| Compound | Space group | System | Method | Mean atomic volume [Å³ per atom] | experiment |
|---|---|---|---|---|---|
| rhombohedral SeTeZn2 | R3m | +3% [0001] uniaxial strain | DFT-PBEsol | 25.5 | - |
| tetragonal Al2AsP | P-4m2 | - | DFT-PBEsol | 21.7 | - |
| trigonal MoS3SeTi | P3m1 | - | PBE+D3(BJ) | 18.4 | - |
| MgS | P63mc | +1% biaxial strain in the (0001) plane | PBE+D3(BJ) | 22.5 | unstrained MgS (Fm-3m): volume 17.61 Å³/atom (diffraction) |
| B2 MgAg | Pm-3m | at 8 GPa | PET-OMat-S (machine-learned potential) | 16.7 | MgAg (Pm-3m) at ambient pressure: volume 17.64 Å³/atom (diffraction) |
| Y2O3 | Pbcn | - | DFT (LDA) | 13.4 | Y2O3 (Ia-3): volume 14.87 Å³/atom (diffraction) |
| rock-salt HfN | Fm-3m | - | DFT (r2SCAN) | 11.5 | volume 11.53 Å³/atom (diffraction) |
| hexagonal Li3Sb | P63/mmc | - | PET-OMAD-S (machine-learned potential) | 19.2 | volume 19.88 Å³/atom (diffraction) |
| TaNbCN | Pmn21 | - | SevenNet-l3i5 (machine-learned potential) | 11.4 | - |
| rhombohedral O3SrTi | R3m | +1.5% (11-20) biaxial strain | rev-vdW-DF2 | 12.4 | unstrained O3SrTi (Pm-3m): volume 11.91 Å³/atom (diffraction) |
| tetragonal GeSi3 | P-4m2 | - | DFT-PBEsol | 20.6 | - |
| monoclinic S3Sb4Se3 | P21/m | +1% (001) biaxial strain | PBE+D3(BJ) | 25.2 | - |
| orthorhombic AlAuSeTe | Pmm2 | at 6 gigapascals | PBEsol+D3(BJ) | 20.3 | - |
| cubic GeTe | Fm-3m | - | DFT-PBE | 27.0 | volume 27.16 Å³/atom (diffraction) |
| CInTi2 MAX phase | - | - | PET-MAD-S 1.6 (machine-learned potential) | 15.0 | - |
| AlN | Fm-3m | - | SevenNet-0+D3(BJ) (machine-learned potential) | 8.2 | AlN (P63mc): volume 10.43 Å³/atom (diffraction) |
| tetragonal O2SeV2 | I41md | - | DFT-PBEsol | 14.3 | - |
| cubic CNdRh3 | Pm-3m | -0.75% (001) biaxial strain | DFT (r2SCAN) | 14.8 | - |
| trigonal MgO2Zn | P3m1 | - | PBEsol+U | 11.9 | - |
| C36 Laves phase Co2Nb | - | at 5 gigapascals | PET-OMat-S (machine-learned potential) | 12.4 | Co2Nb (Fd-3m) at ambient pressure: volume 12.95 Å³/atom (diffraction) |
| cubic I3RbSn | Pm-3m | - | DFT-PBE | 49.6 | I3RbSn (Pnma): volume 41.84 Å³/atom (diffraction) |
| monoclinic CoFe2Mn | C2/m | - | DFT-PBE | 11.4 | - |
| tetragonal Al5CuNi3Ru | P4mm | - | DFT-PBEsol | 12.3 | - |
| Ti2TaNbSi8 | Cm | +0.5% uniaxial strain along [001] | DFT-PBEsol | 14.3 | - |